Calculated properties

[mBEEF] ScAlTa2O8 [Cmmm] (remark: doubtful): me* = 1.12 m₀
[r2SCAN] InAg₃Sr₂ [Cm, #8], at 1 GPa: DOS near EF (about ±0.2 eV) = 0.567 states/eV per atom
[LDA] Zr3S4Te2 [P3m1]: DOS near EF (about ±0.2 eV) = 0.269 states/eV per atom
[LDA] PdTiGe [F4̄3m, #216]: hole effective mass (harmonic mean over directions) = 0.841 m₀
[r2SCAN] MnRb₂F₅Br [I4mm, #107]: me* = 1.43 m₀
[HSE06+D3] γ-gallium monoselenide, uniaxial [11̄00] strain of -2%: V/N = 25 Å³/atom; vs expt.: unstrained GaSe (P63/mmc): volume 24.24 Å³/atom (diffraction)
[SevenNet-0 (machine-learned potential)] SrCaAu2Ga2 [P-3m1]: elastic modulus C44 = 12.91 GPa, Poisson's ratio (Voigt–Reuss–Hill average) = 0.355, longitudinal sound speed in the polycrystalline material = 2.977 km/s, transverse elastic wave velocity in the polycrystal = 1.413 km/s, Debye temperature from elastic wave velocities = 164.2 K
[PET-OMAD-S (machine-learned potential)] Zn₃S₂Se [Pmn2₁, #31]: E_f = -0.8 eV/atom
[r2SCAN+D3(BJ)] Hg2BrI [P42cm]: lowest Γ-point phonon frequency excluding acoustic modes (imaginary reported as negative) = -94.44 cm⁻¹
[r2SCAN+D3(BJ)-ATM] RhNaS₂ [P3̄m1, #164], uniaxial [112̄0] strain of -1%: strain energy per atom = 0.742 meV atom⁻¹, axial stress under uniaxial loading (tensile positive) = -1.351 GPa
[DSH+SOC] LaInF6 [Fm-3m], +2% biaxial strain in the (001) plane: computed energy gap = 12.2 eV
[LDA] B2 AlY: E_f = -0.5 eV/atom
[r2SCAN] Ba3P2O2Se6 [P-3m1], -0.75% biaxial strain in the (0001) plane: lattice strain Δd/d0 of the (0001) planes = 0.366 %
[HSE06] Cd₃MgTe₄ [P3m1, #156]: V/N = 35 Å³/atom
[PBEsol] CdBa₂As₂ [Cmc2₁, #36]: E_f = -1.0 eV/atom
[PET-OMat-S (machine-learned potential)] AlGa₂BAs₄ [P3m1, #156]: V/N = 21 Å³/atom
[PBEsol] SnPbSSe [R3m, #160]: lowest Γ-point phonon frequency excluding acoustic modes (imaginary reported as negative) = 42.00 cm⁻¹
[PET-OMat-S (machine-learned potential)] GaCo₄Y [F4̄3m, #216]: V/N = 14 Å³/atom
[PET-OMAD-S (machine-learned potential)] AlIr₂Ti [Fm3̄m, #225]: V/N = 14 Å³/atom
[WC] BaSrSi4 [F-43m]: hole effective mass (harmonic mean over directions) = 0.281 m₀
[r2SCAN] InGaTe [P3m1], +1% uniaxial strain along [0001] (remark: without LO-TO splitting): ω_max(Γ) = 135 cm⁻¹
[r2SCAN+rVV10] ZnBaH₂O₂At₂ [Cm, #8]: computed smallest valence-to-conduction band gap at the same k-point = 2.695 eV
[PBEsol] Ga3Al2As5 [R3m] (remark: without LO-TO splitting): ω_max(Γ) = 376 cm⁻¹
[r2SCAN] CuPtRhNb [I4̄m2, #119]: DOS near EF (about ±0.2 eV) = 0.407 states/eV per atom, average electron speed at the Fermi level = 5.823 10⁵ m/s, direction-averaged ωp = 5.199 eV, ab-plane unscreened plasma frequency = 4.641 eV, Drude plasma energy ħω_p along the c axis = 6.166 eV, ρ × λ (directional average) = 11.30 10⁻¹⁶ Ω m²